First-principles data

Experimentally, BaSe (Fm-3m) has a volume of 35.94 Å³/atom (diffraction). r²SCAN+rVV10 predicts that BaSe (Pm-3m, no. 221) has a cell volume per atom of 30.9 Å^3/atom.